Calculated properties

Task: estimate the MACE-MPA-0 (machine-learned potential) result for ZnCdAlGa3O8 in P-1, no. 2.
Answer: isotropic shear modulus μ (Hill approximation) 71.22 GPa, Young's modulus (Voigt–Reuss–Hill average) 187.7 GPa, highest Γ-point phonon frequency of the simulation cell 655.7 cm^-1, mixing energy relative to ZnCdGa4O8 and ZnCdAl4O8 in the C2/m structure -4.793 meV per atom, Poisson's ratio (Voigt–Reuss–Hill average) 0.318 and longitudinal acoustic velocity (polycrystalline average) 6.779 km/s

Task: estimate the AFQMC result for BeMgSe2 in C2.
Answer: atomization energy per atom 3.750 eV/atom

Q: What does HSE03 give for FrOsF6 in R-3m?
A: The isotropic shear modulus μ (Hill approximation) is 4.91 GPa, the Young's modulus (Voigt–Reuss–Hill average) is 12.85 GPa, the elastic stiffness coefficient c11 is 21.21 GPa, the elastic stiffness coefficient c12 is 8.77 GPa, the elastic stiffness coefficient c13 is 5.14 GPa and the elastic stiffness coefficient c33 is 20.34 GPa.

Q: What does revM06 give for CdHg3Se2Te2 in Cmm2, no. 35?
A: The computed bandgap energy is 1.51 eV.

Q: What does r²SCAN give for CuIn4Sb4S in R3m, no. 160?
A: The ΔHf is -0.15 eV/atom.

Task: estimate the HSE06 result for Hf2MoNi in P4/mmm.
Answer: B0 155 GPa

Task: estimate the PBEsol+DMFT result for rhombohedral LaFeO3 in R-3c, no. 167 (-2% uniaxial strain along [0001]).
Answer: computed bandgap energy 2.84 eV

Task: estimate the HSE06 result for In4Te3N in Pm-3m, no. 221.
Answer: electronic density of states near the Fermi level (within about 0.4 eV) 0.333 states/eV per atom

Q: What does PET-OMat-S (machine-learned potential) give for AgZn2GaSe4 in I-42m?
A: The V/N is 24.7 Å³ per atom.

Task: estimate the PBEsol result for IrRhZnGa in F-43m, no. 216.
Answer: B0 229 GPa

Q: What does HSE06 give for MgTiCu4 in F-43m?
A: The ΔHf is 0.00 eV/atom.

Q: What does PBEsol give for Zn5SSe3Te in R3m?
A: The ΔHf is -0.62 eV/atom.

Task: estimate the PBEsol result for GaAl2P3 in P3m1, no. 156 (-2.4% biaxial strain in the (0001) plane).
Answer: minimum optical phonon frequency ω_min at the Γ point (imaginary modes negative) 78.82 cm^-1, directionally averaged lattice thermal conductivity κL at 300 K 44.84 W m⁻¹ K⁻¹, κph(300 K) perpendicular to the c axis 50.07 W m⁻¹ K⁻¹, κL,c(300 K) 34.36 W m⁻¹ K⁻¹ and mean κ_lat of the monoisotopic crystal at T = 300 K 46.01 W m⁻¹ K⁻¹

Task: estimate the PBEsol result for BaMg2P2 in Fddd.
Answer: energy relative to the I4/mmm phase 31.28 meV per atom

Q: What does r²SCAN give for 9R perovskite BaSiO3 (-3% uniaxial strain along [1-100])?
A: The average Poisson strain is 0.693 %.

Q: What does r²SCAN give for CoGaGe in P4/nmm, no. 129?
A: The V/N is 14.2 Å³ per atom.

Task: estimate the HSE06 result for BaCaCuAl in R3m.
Answer: ΔHf -0.12 eV/atom

Q: What does r²SCAN give for NbVMo2 in F-43m, no. 216?
A: The electronic mean free path at T = 300 K is 10.85 nm.

Task: estimate the r2SCAN+rVV10+SOC result for AcZn2VN4 in I-42m, no. 121 (+1% uniaxial strain along [001]).
Answer: computed minimum direct band gap 1.824 eV

Q: What does PBEsol+SOC give for MnFeNiGa in F-43m?
A: The magnetic moment per atom is 1.00 Bohr magnetons per atom.
Experiment gives it a saturation moment per atom of 0.8625 μB (5 K, SQUID magnetometry).

Task: estimate the r²SCAN result for MnHfF6 in R-3, no. 148 (remark: doubtful).
Answer: me* 1.81 m_0

Task: estimate the HSE06 result for NaAgSe in Cmme, no. 67.
Answer: computed minimum direct band gap 3.361 eV and harmonic average of the effective mass of holes over crystal directions 1.016 m_0

Task: estimate the HSE06 result for Cs2AgRhF6 in Fm-3m (on the lattice of Cs2KRhF6).
Answer: computed minimum direct band gap 3.445 eV

Task: estimate the PBEsol result for CuIr3 in Cmmm, no. 65 (remark: without LO-TO splitting).
Answer: highest Γ-point phonon frequency 220 cm^-1